cubic ZrW2O8 (P213): calculated and measured properties

Bulk modulus: calculated: r²SCANh 102 GPa; PBEsol 97.8 GPa; r²SCAN0 106 GPa; MS2 98.2 GPa; RPBE 74.9 GPa; r²SCAN 100 GPa; HSE06 100 GPa; vdW-DF3-opt2 95 GPa; PBE 89.9 GPa; vdW-DF-cx 94 GPa; PBE0 101 GPa; r²SCAN+D4 99.7 GPa; BLYP 84.5 GPa; LDA 105 GPa | lab: 104.3 GPa (0 K, resonant ultrasound); 72.5 GPa (cubic)
C11: calculated: r²SCAN 155 GPa; SCAN 152 GPa; r²SCAN+rVV10 156 GPa; revPBE 127 GPa; B3LYP 150 GPa; r²SCANh 159 GPa; HSE06 157 GPa; rVV10 141 GPa; PBE 140 GPa; PBEsol 150 GPa; LDA 157 GPa; BLYP 134 GPa; vdW-DF-cx 146 GPa; PBE0 157 GPa | lab: 128.4 GPa (alpha, cubic, 300 K, resonant ultrasound)
Debye temperature: calculated: r²SCAN 327 K | lab: 333 K (0 K, from elastic constants, resonant ultrasound); 311 K (calorimetric, low-temperature heat capacity)
Lattice constant a: calculated: BEEF-vdW 9.308 Å; HSEsol 9.143 Å; PBE0 9.199 Å; rVV10 9.297 Å; PBEsol 9.2 Å; LDA 9.122 Å; revTPSS 9.262 Å; r²SCAN 9.21 Å; PBE 9.285 Å; vdW-DF-cx 9.223 Å; HSE06 9.188 Å; r²SCANh 9.19 Å; PBE+U 9.29 Å; MS2 9.214 Å | lab: 9.159 Å (cubic); 9.155 Å (302 K, diffraction); 9.154 Å (cubic); 9.158 Å (cubic)